1. tetragonal TlInSe2 (space group I4/mcm): r2SCAN0, Reuss's bound, as under hydrostatic pressure bulk modulus B0 28 GPa
2. CeRh₃ (space group #221): revTPSS ΔEf -0.58 eV/atom
3. KGaSnSe4 (space group I222): GGA-PBEsol ΔEf -0.67 eV/atom
4. chalcopyrite cadmium tin phosphide: revPBE+D3 high-frequency dielectric constant 11.9 [expt.: electronic permittivity 10 (chalcopyrite, 300 K, unpolarized, infrared)]
5. spinel Sn3N4 (space group Fd-3m): RPBE atomic volume 13.9 Å3/atom
6. C14 TiCr₂ (space group #194): r2SCAN+rVV10 atomic volume 13.2 Å3/atom [expt.: volume 14.05 Å³/atom (diffraction)]
7. NaCl-type gadolinium mononitride: B3LYP unit-cell edge length a 5.024 Å [expt.: a = 4.999 Å]
8. hcp Dy (space group P63/mmc): BLYP longitudinal sound velocity 2.89 km/s, transverse sound velocity 1.66 km/s, Debye temperature 171 K [expt.: longitudinal speed of sound 2.96 km/s (298 K), transverse speed of sound 1720 m/s, or 1.72 km/s, Debye temperature 183 K (0 K, from elastic constants)]